When Ba3TaO4(AsO4) in R3m is calculated with HSE06, the theoretical least direct gap is 6.24 eV. We ran r2SCAN on KCo2AsTe in I4mm and found that its net moment is 0.00 μB/atom. We ran HSE06 on SrGeP2 in I-42d and found that its theoretical band gap is 1.27 eV. We ran r²SCAN+rVV10 on AgBiP2Se6 in R-3 and found that its theoretical band gap is 1.64 eV. As measured, it has a band gap of 1.4 eV (powder, 295 K, diffuse reflectance). We ran r²SCANh on Na4SiS4 (sodium orthothiosilicate) in P-42_1c and found that its net moment is 0.00 μB/atom. We ran r2SCAN on Ni2Pt2Cd in I4/mmm and found that its largest atomic moment is 0.86 μB, its magnetisation is 0.00 T, its size of the spin polarisation at Fermi level is 0.0 % and its lead of parallel spins over the best other order is -3 meV per magnetic atom. We ran r²SCANh on BaCa4S5 in C2/m and found that its volume is 25.1 Å³/atom. When Sc2Cl3 in P6322 is calculated with HSE06, the theoretical band gap is 0.00 eV.